Calculated properties

With MACE-MPA-0 (machine-learned potential), we obtain for TiTaW2 [P4mm, no. 99] a cell volume per atom of 16.8 Å³/atom.

Calculations on L10 NiCu [P4/mmm] with DFT (PBEsol) (remark: without LO-TO splitting) yield a highest optical phonon frequency at Γ of 291 cm^-1.

As measured, LiAg2Sn (Fm-3m) has a volume of 17.90 Å³/atom (293 K, diffraction). With DFT (PBEsol), we obtain for Heusler LiAg2Sn [Fm-3m] a cell volume per atom of 17.6 Å³/atom.

Calculations on TaVC [P3m1, no. 156] with AM05+SOC yield a N(E) within ~0.2 eV of EF of 0.404 states/eV per atom and an average band velocity magnitude at EF of 2.384 10⁵ m/s.

With DFT (PBEsol), we obtain for SbAl [Pmmn, no. 59] a N(E) within ~0.2 eV of EF of 0.435 states/eV per atom, an average band velocity magnitude at EF of 8.840 10⁵ m/s, an orientationally averaged unscreened plasma frequency of 6.954 eV and a (ρλ)_avg over directions of 10.53 10⁻¹⁶ Ω m².

Calculations on B2NP [Cm] (+0.75% uniaxial strain along [010]) with DFT-LDA yield a strain energy of 0.778 meV atom⁻¹ and a uniaxial stress σ (positive in tension) of 3.712 GPa.

Calculations on α′-Ag3In (at 2.5 GPa) with DFT (PBEsol) yield a B0 of 118 GPa.

With PBEsol+D3, we obtain for Ca2ZnAs2 [I4/mmm, no. 139] a ΔEf of -0.75 eV per atom.